According to HISS, AgFeS$_{2}$ (silver iron disulfide) (No. 82) (remark: without LO-TO splitting) has a top zone-centre optical mode of 373 cm^-1. At the HISS level, Mn3Pb (P63/mmc) (remark: doubtful; without LO-TO splitting) shows a top zone-centre optical mode of 180 cm^-1. Experiment gives unstrained BN (hexagonal, AA' stacking, P63/mmc) a highest zone-centre phonon of 1366 cm⁻¹ (Raman spectroscopy). According to DFT-LDA, hexagonal boron nitride (under +2.4% shear between [11$\bar{2}$0] and [0001]) (remark: doubtful: differences from other cells or methods may come from unequal k-meshes, smearings or other settings; without LO-TO splitting) has a top zone-centre optical mode of 1378 cm^-1. According to PET-OMAD-S (machine-learned potential), ordered Mg$_{0.75}$Cd$_{0.25}$Te (No. 115) (remark: without LO-TO splitting) has a top zone-centre optical mode of 274 cm^-1. At the GGA-PBEsol level, CsRb3Cl8 (Cm) (on the lattice of CsRb3Br8) (remark: without LO-TO splitting) shows a top zone-centre optical mode of 326 cm^-1. At the GGA-PBEsol level, Ag2 Mg2 P4 Sr3 (No. 164) (remark: without LO-TO splitting) shows a top zone-centre optical mode of 331 cm^-1. At the rVV10 level, Bi2 Ge3 S6 (No. 160) (remark: without LO-TO splitting) shows a top zone-centre optical mode of 283 cm^-1. At the GGA-PBEsol level, As1 Cu1 La1 (No. 194) (in the LaAgAs lattice) (remark: without LO-TO splitting) shows a top zone-centre optical mode of 155 cm^-1. According to r²SCAN, Ga2 Nb1 Sb2 Zr1 (No. 99) (remark: without LO-TO splitting) has a top zone-centre optical mode of 211 cm^-1. According to r²SCAN, Cd5STe4 (R3m) (-1.6% uniaxial strain along [1-100]) (remark: without LO-TO splitting) has a top zone-centre optical mode of 268 cm^-1. According to r²SCAN, F1 Ge1 La1 N2 (No. 63) (uniaxial strain ε = -1.6% along [100]) (remark: without LO-TO splitting) has a top zone-centre optical mode of 980 cm^-1. At the PET-OMat-S (machine-learned potential) level, C1 Ge1 Sn2 (No. 186) (-1.2% equibiaxial strain in (10$\bar{1}$0)) (remark: without LO-TO splitting) shows a top zone-centre optical mode of 494 cm^-1. According to r²SCAN, RuRh2Pt (I-4m2) (+1% uniaxial strain along [001]) (remark: without LO-TO splitting) has a top zone-centre optical mode of 210 cm^-1. According to r²SCAN, Ni1 O6 Sr1 Te1 (No. 149) (+2.4% equibiaxial strain in (0001)) (remark: without LO-TO splitting) has a top zone-centre optical mode of 687 cm^-1. According to HSE, Co1 K1 Te2 (No. 160) (remark: without LO-TO splitting) has a top zone-centre optical mode of 250 cm^-1. According to r²SCAN, Ba4 Hf3 O10 (No. 139) (at a pressure of 4 GPa) (remark: without LO-TO splitting) has a top zone-centre optical mode of 736 cm^-1. Measurements on unstrained TaS2 (2H, P63/mmc) find a highest zone-centre phonon of 404 cm⁻¹ (single crystal, 300 K, Raman spectroscopy). At the r2SCAN+D3(BJ) level, 4Hb-tantalum(IV) sulfide (-0.5% equibiaxial strain in (0001)) (remark: without LO-TO splitting) shows a top zone-centre optical mode of 402 cm^-1. At the GGA-PBEsol level, Ga3Al2N5 (I-4m2) (remark: without LO-TO splitting) shows a top zone-centre optical mode of 777 cm^-1. According to PET-OMat-S (machine-learned potential), ordered GaP$_{0.4}$As$_{0.6}$ (No. 119) (remark: without LO-TO splitting) has a top zone-centre optical mode of 346 cm^-1. According to GGA-PBEsol, Ba1 In5 Pt1 (No. 123) (remark: without LO-TO splitting) has a top zone-centre optical mode of 154 cm^-1. At the PET-OMAD-S (machine-learned potential) level, CaAg5 (P6/mmm) (remark: without LO-TO splitting) shows a top zone-centre optical mode of 219 cm^-1. At the GGA-PBEsol level, Si2 Ta1 Ti1 (No. 26) (remark: without LO-TO splitting) shows a top zone-centre optical mode of 462 cm^-1. At the Stillinger-Weber (force field) level, Cd1 Se3 Te1 Zn3 (No. 156) (remark: without LO-TO splitting) shows a top zone-centre optical mode of 323 cm^-1. At the GGA-PBEsol level, γ-titanium monoaluminide (No. 123) (remark: without LO-TO splitting) shows a top zone-centre optical mode of 309 cm^-1. At the HSE level, In2Ge2S7 (Fd-3m) (remark: without LO-TO splitting) shows a top zone-centre optical mode of 405 cm^-1. According to GGA-PBEsol, Al4 As2 In1 Sb3 (No. 8) ([010] axis strained by +2%, remaining dimensions unchanged) (remark: without LO-TO splitting) has a top zone-centre optical mode of 331 cm^-1. At the GGA-PBEsol level, ordered Sr$_{0.5}$Ca$_{0.5}$Te (No. 160) (remark: without LO-TO splitting) shows a top zone-centre optical mode of 207 cm^-1. Experimentally, BeTe (F-43m) has a highest zone-centre phonon of 461 cm⁻¹ (film, Raman scattering). At the r2SCAN+D4 level, BeTe (beryllium telluride) (No. 136) (uniaxial strain ε = -2% along [110]) (remark: without LO-TO splitting) shows a top zone-centre optical mode of 512 cm^-1. According to MACE-MPA-0 (machine-learned potential), Al1 Co4 Nb1 (No. 216) (remark: without LO-TO splitting) has a top zone-centre optical mode of 339 cm^-1. When unstrained CdSe (wurtzite, P63mc) is measured, the zone-centre TO phonon is 174 cm⁻¹ (E1, Raman). According to HSE, CdSe (Fm-3m) (+2.4% biaxial strain in the (110) plane) (remark: without LO-TO splitting) has a top zone-centre optical mode of 81 cm^-1. According to r²SCAN, As7 B1 Ga5 In1 (No. 160) (remark: without LO-TO splitting) has a top zone-centre optical mode of 625 cm^-1. According to r²SCAN, AgAlSe$_{2}$ (silver aluminum diselenide) (No. 84) (remark: without LO-TO splitting) has a top zone-centre optical mode of 436 cm^-1.